Calculated properties

When ordered Cd0.2Zn0.8Se [R3m] is calculated with r2SCAN, the calculated largest energy gap near the Fermi level is 1.449 eV and the calculated occupied-unoccupied gap is 1.449 eV. Experiment gives Cd0.2Zn0.8Se (alloy, zincblende, F-43m) a band gap of 2.37 eV (film, 300 K, spectroscopic ellipsometry). We ran PBE0@PBE on N substituting for O (next to 4 Be) in Be3ZnO4 [Amm2] (1 in 16) (remark: doubtful) and found that its calculated largest energy gap near the Fermi level is 3.414 eV. When ordered Mo0.5W0.5S2 [P-6m2] (+1.6% biaxial strain in the (0001) plane) is calculated with HSE06@PBE (remark: doubtful: the step to a band edge, which was taken from another method's bands, may not hold here), the calculated largest energy gap near the Fermi level is 1.219 eV and the calculated occupied-unoccupied gap is 1.219 eV. Experimentally, unstrained Mo0.5W0.5S2 (alloy, P63/mmc) has a band gap of 1.4 eV (photoluminescence at ambient conditions). We ran GFN1-xTB (tight binding) on ordered Ge0.3Si0.7 [Cm] and found that its calculated largest energy gap near the Fermi level is 0.421 eV and its calculated occupied-unoccupied gap is 0.421 eV. In the lab, Ge0.3Si0.7 (alloy, amorphous) shows an optical gap of 1.5 eV (film, hydrogenated (a-Si1-xGex:H)). We ran HSE06+D4 on a substitutional silver impurity at the cadmium site in CdZn3SO3 [Pm] (+1.5% biaxial strain in the (001) plane (indexed on the ordered cell), 1 in 4) and found that its calculated largest energy gap near the Fermi level is 0.962 eV, its calculated occupied-unoccupied gap is 0.962 eV, its total spin moment ms of the cell is 1 μB and its largest on-site spin moment is 0.339 μB. We ran PBE on neutral hydrogen in an interstitial position in α-Si3N4 (28-atom supercell) and found that its calculated largest energy gap near the Fermi level is 4.392 eV and its calculated occupied-unoccupied gap is 0.000 eV. When undoped Si3N4 (P31c) is measured, the optical gap is 5.6 eV (powder, diffuse reflectance edge). We ran HSE03 on a neutral gallium-site vacancy (site 3 of 3) in a sheet of GaTe (36-atom supercell) and found that its calculated largest energy gap near the Fermi level is 1.025 eV, its calculated occupied-unoccupied gap is 0.412 eV, its total spin moment ms of the cell is 1 μB and its largest on-site spin moment is 0.254 μB. We ran HSE06 on a neutral Cs vacancy (site 1 of 3) in Cs5RbCl6 [P-3m1] (36-atom cell) and found that its calculated largest energy gap near the Fermi level is 6.199 eV, its calculated occupied-unoccupied gap is 0.000 eV, its total spin moment ms of the cell is 1 μB and its largest on-site spin moment is 0.137 μB.